Calculated properties

| formula | symmetry | theory | result | lab value |
|---|---|---|---|---|
| Ca3Mg3Zn2 | P-62m | DFT-r2SCAN | imaginary part of the interband dielectric function at 0.5 eV 96; imaginary part of the interband dielectric function at 0.75 eV 40; imaginary part of the interband dielectric function at 1 eV 25; imaginary part of the interband dielectric function at 1.25 eV 21; imaginary part of the interband dielectric function at 1.5 eV 15; imaginary part of the interband dielectric function at 2 eV 7.2 | - |
| monoclinic Pd₂P₂O₇ | C2/c, no. 15 | r2SCAN shifted to the HSE06 gap | E_onset (direct absorption, α = 1/μm) 3.00 eV; calculated absorption threshold measured from the band-gap energy 0.14 eV; E_onset (direct absorption, α = 10/μm) 3.14 eV; α_dir(589 nm) 0.00 per μm; theoretical maximum power conversion efficiency of a 0.5 μm thick solar cell from direct absorption 4.4 % | - |
| tetragonal Hf₂TiCu | P4/mmm, no. 123 | DFT-r2SCAN | imaginary part of the interband dielectric function at 0.5 eV 68; imaginary part of the interband dielectric function at 0.75 eV 46; imaginary part of the interband dielectric function at 1 eV 44; imaginary part of the interband dielectric function at 1.25 eV 39; imaginary part of the interband dielectric function at 1.5 eV 39; imaginary part of the interband dielectric function at 2 eV 23 | - |
| triclinic C₁₁H₉ClN₂ | P1̄, no. 2 | r2SCAN+rVV10 | mean atomic volume 10 Å³ per atom | volume = 10.29 Å³/atom (119 K, diffraction) |
| tetragonal Rb₃Ca₂Br₇ | I4/mmm, no. 139 | DFT-HSE06 | calculated VBM–CBM gap 5.3 eV | - |
| rhombohedral La₃Y₅S₈ | R3̄m, no. 166 | DFT-r2SCAN | unscreened Drude plasma frequency ħω_p 5.59 eV; smallest eigenvalue of the unscreened plasma frequency tensor 5.52 eV; first (lowest) plasmon energy 2.99 eV; extent of the optically clear region above the plasmon energy 0.00 eV; plasmonic figure of merit −ε′/ε″ at 633 nm 2.1; αs (opaque sample) 28 % | - |
| tetragonal Ba₂YAg₃Bi₄ | P4̄m2, no. 115 | r2SCAN+rVV10 | R(450 nm) 45 %; R(550 nm) 38 %; R(633 nm) 40 %; R(650 nm) 40 % | - |
| monoclinic TaVCo₂Sn₂ | Pm, no. 6 | DFT-HSE06 | calculated VBM–CBM gap 1.3 eV | - |
| tetragonal IrGaAl₄ | I4₁/amd, no. 141 | DFT-r2SCAN | imaginary part of the interband dielectric function at 3 eV 19; imaginary part of the interband dielectric function at 5 eV 7.9 | - |
| spinel Co₃Se₄ | - | DFT-r2SCAN | electron effective mass 1.10 mₑ | - |
| orthorhombic LaCo₄Al | Cmmm, no. 65 | DFT-r2SCAN | mean atomic volume 16 Å³ per atom | - |
| tetragonal NiZnGa₄ | P4/mcc, no. 124 | DFT-r2SCAN | average QTAIM atomic volume of Ni 12.7 Å3; average QTAIM atomic volume of Zn 15.1 Å3; average QTAIM atomic volume of Ga 16.0 Å3 | - |